DFT results

1. Cu$_{2}$CoBr$_{4}$ (space group I$\bar{4}$2m, #121): SevenNet-0 (machine-learned potential) elastic constant C$_{44}$ 13.54 GPa, Poisson's ratio (Voigt–Reuss–Hill average) 0.339, isotropic aggregate V$_{P}$ 2.663 km s⁻¹, shear sound speed (polycrystalline) 1.315 km s⁻¹, Θ$_{D}$ (elastic) 148.1 K
2. K2CsI2Br (space group Immm): DFT (PBEsol) calculated energy gap 3.70 eV
3. Ba$_{2}$AgAs (space group R$\bar{3}$m, #166): DFT (PBEsol) calculated minimum direct energy gap 0.672 eV
4. B3AlP3Sb (space group Cm): SevenNet-l3i5 (machine-learned potential) (remark: without LO-TO splitting) top zone-centre optical mode 800 cm⁻¹
5. Cs$_{2}$VF$_{4}$ (space group I4/mmm, #139): LDA+U maximum local spin moment 2.694 μB
6. CaAlSb (space group I4/mmm): LAK (remark: doubtful: it includes the strain energy of another functional's geometry) formation energy from the elements -0.40 eV per atom
7. LiF2H (space group P63/mmc): QSGW+BSE E$_{b}$^exc of the direct-exciton ground state 2.589 eV, E$_{opt}$ (first bright exciton) 12.69 eV, RI at 589 nm (incl. excitons) 1.327 [experimental value: LiF2H (R-3m): refractive index = 1.408 (at 589 nm, greatest principal value)]
8. Al5N2As2Sb (space group R3m): DFT (PBEsol) B$_{0}$ 79 GPa
9. Al$_{4}$SnSiSe$_{2}$ (space group I$\bar{4}$, #82): DFT-LDA directionally averaged hole effective mass (harmonic mean) 0.465 m0, E$_{mix}$ (ref. Al$_{2}$SiSe and Al$_{2}$SnSe, both I$\bar{4}$2d) 10.93 meV/atom
10. SrO2 (space group Immm), at 10 GPa: PET-MAD-S 1.6 (machine-learned potential) mean atomic volume 13.8 Å³/atom [experimental value: SrO2 (I4/mmm) at ambient pressure: volume = 13.76 Å³/atom (diffraction)]
11. RaSe$_{2}$ (space group C2/c, #15): DFT (PBEsol) Θ$_{D}$ (elastic) 131.2 K
12. Sn$_{2}$TeSe$_{6}$ (space group C2/m, #12): OFR2 calculated energy gap 0.26 eV
13. WSeTe (space group P$\bar{3}$m1, #164): r²SCAN+rVV10 wavenumber of the lowest-lying optical phonon at the Brillouin zone centre (negative if imaginary) 15.20 cm⁻¹
14. NaAgF$_{6}$ (space group R$\bar{3}$, #148), uniaxial strain ∥ [1$\bar{1}$00]: +1%: DFT (PBEsol) (remark: without LO-TO splitting) top zone-centre optical mode 623 cm⁻¹
15. HfZrNi$_{4}$B$_{4}$ (space group Cmmm, #65), [001], [010] shear strain component = +3.6%: r²SCAN+SOC density of states N(E) averaged over approximately E$_{F}$ ± 0.2 eV 0.509 states/eV per atom
16. V$_{5}$Al (space group Cmmm, #65): TM calculated energy gap 0.00 eV